Computed values

compound & symmetry & case & functional & remark & volume [Å3/atom] & measured \\
\hline
Ag$_{2}$TaPO$_{6}$ & C2/m, No. 12 & - & HSE06 hybrid DFT & - & 13.8 & - \\
Co$_{4}$Ag$_{3}$ & R$\bar{3}$m, No. 166 & - & EAM (force field) & - & 13.9 & - \\
Ti$_{2}$VSn & P4$_{2}$/mmc, No. 131 & - & r2SCAN+rVV10 & - & 17.1 & - \\
BiGaCl$_{6}$ & R$\bar{3}$, No. 148 & - & DFT (PBEsol) & - & 24.5 & - \\
Ga$_{5}$AlN$_{3}$As$_{3}$ & P3m1, No. 156 & - & DFT (PBEsol) & - & 16.4 & - \\
Kr & R$\bar{3}$m, No. 166 & - & HSE06+D3 & doubtful: two programs disagree under rVV10 & 55.8 & - \\
LaY$_{2}$RhPd$_{2}$Ge$_{3}$ & Amm2, No. 38 & - & MACE-MPA-0 (machine-learned potential) & - & 20.5 & - \\
SrBiO$_{3}$ & C2/m, No. 12 & - & DFT-LDA & - & 15.4 & SrBiO3 (P21/c): volume = 15.38 Å³/atom (diffraction) \\
Mn$_{2}$Co$_{2}$Al$_{7}$ & C2/m, No. 12 & (001) biaxial strain, ε = -1% & DFT (PBEsol) & - & 13.0 & - \\
CoIn$_{2}$ & Fddd, No. 70 & at p = 2.5 GPa & HSE06 hybrid DFT & - & 17.5 & CoIn2 (Fddd) at ambient pressure: volume = 18.46 Å³/atom (diffraction) \\
SrRhCoSnSi & Imm2, No. 44 & - & TM & - & 18.9 & - \\
FeCo$_{2}$Ga & Fm$\bar{3}$m, No. 225 & - & BEEF-vdW & - & 11.8 & volume = 11.80 Å³/atom (diffraction) \\
Pt$_{2}$Cu$_{3}$ & R$\bar{3}$m, No. 166 & - & r2SCAN meta-GGA & - & 13.3 & - \\
NiRuGe2 & P21/m & - & HSE06 hybrid DFT & - & 13.5 & - \\
TaCoNiAl$_{5}$ & Pmm2, No. 25 & - & r2SCAN meta-GGA & - & 13.8 & - \\
Cr$_{3}$GaHfSe$_{8}$ & R3m, No. 160 & ↑↑ spin arrangement & DFT (PBEsol) & - & 21.5 & - \\
GeCl$_{2}$Br$_{2}$ & C2/c, No. 15 & at p = 1.5 GPa & r2SCAN+D3(BJ) & - & 27.6 & - \\
Ca2SiO4 & I4/mmm & at 16 GPa & HSE06 hybrid DFT & - & 9.8 & Ca2SiO4 (P21/c) at ambient pressure: volume = 12.32 Å³/atom (diffraction) \\
ScInGa$_{2}$S$_{6}$ & Imm2, No. 44 & - & DFT (PBEsol) & - & 21.1 & - \\
Nb$_{3}$Al$_{4}$ & I4/mmm, No. 139 & - & DFT (PBEsol) & - & 16.7 & - \\
AlGeSb & P$\bar{3}$m1, No. 164 & - & PET-MAD-S 1.6 (machine-learned potential) & - & 27.9 & - \\
TaBi$_{2}$PO$_{10}$ & Fmmm, No. 69 & at p = 8 GPa & r2SCAN meta-GGA & - & 11.8 & - \\
U3Sb4 & I-43d & +2.4% biaxial strain in the (111) plane & PET-OMat-S+D3(BJ) (machine-learned potential) & - & 26.3 & unstrained U3Sb4 (I-43d): volume = 27.02 Å³/atom (diffraction) \\
MnFe$_{2}$Al$_{3}$ & Cmmm, No. 65 & - & MACE-MPA-0 (machine-learned potential) & - & 12.2 & - \\
ScI$_{3}$ & Cmcm, No. 63 & - & rVV10 & - & 37.0 & - \\
CsK$_{2}$Au$_{3}$Sb$_{2}$ & R$\bar{3}$m, No. 166 & - & PBEsol+D3 & - & 28.9 & - \\
Al$_{3}$B$_{3}$N$_{4}$As$_{2}$ & P3m1, No. 156 & (0001) biaxial strain, ε = -0.5% & rev-vdW-DF2 & - & 11.2 & - \\
CoRu$_{2}$Al$_{2}$ & Imm2, No. 44 & - & PET-OMat-S (machine-learned potential) & - & 13.3 & - \\
B19 TiAu & Pmma, No. 51 & -0.75% uniaxial deformation along [010] & EAM (force field) & - & 17.9 & unstrained TiAu (Pm-3m): volume = 17.23 Å³/atom (diffraction) \\
Al$_{3}$B$_{3}$N$_{5}$P & Cm, No. 8 & - & rev-vdW-DF2 & - & 12.1 & - \\
Cu2HgSnTe4 & Aem2, orthorhombic & - & BLYP & - & 33.3 & - \\
Pb$_{3}$Se$_{2}$Te & P2/m, No. 10 & - & r2SCAN meta-GGA & - & 31.3 & - \\